{"formula": "InCuS₂", "sg": "R3m, no. 160", "lab value": "InCuS2 (I-42d): volume 21.22 Å³/atom (diffraction)", "xc": "PET-OMat-S (machine-learned potential)", "volume [Å³ per atom]": 22}
{"formula": "W₅Ta₃", "sg": "P4/mmm, no. 123", "xc": "GGA-PBEsol", "volume [Å³ per atom]": 16}
{"formula": "Al₂In₃AsSb₄", "sg": "R3m, no. 160", "case": "at a pressure of 0.5 GPa", "xc": "r²SCAN", "volume [Å³ per atom]": 31}
{"formula": "PbCs₂F₆", "sg": "P3̄m1, no. 164", "case": "at a pressure of 1.5 GPa", "xc": "PBE0", "volume [Å³ per atom]": 19}
{"formula": "GaCuMgSr", "sg": "R3m, no. 160", "xc": "HSE", "volume [Å³ per atom]": 25}
{"formula": "Ge₂Sn", "sg": "I4̄m2, no. 119", "xc": "GGA-PBEsol", "volume [Å³ per atom]": 27}
{"formula": "TaVPd2", "sg": "P4mm", "xc": "GGA-PBEsol", "volume [Å³ per atom]": 15}
{"formula": "PdCo₂Pt", "sg": "P4mm, no. 99", "xc": "r²SCAN", "remark": "doubtful: it relaxed to a cell whose proportions differ from the given one's by over 8%", "volume [Å³ per atom]": 13}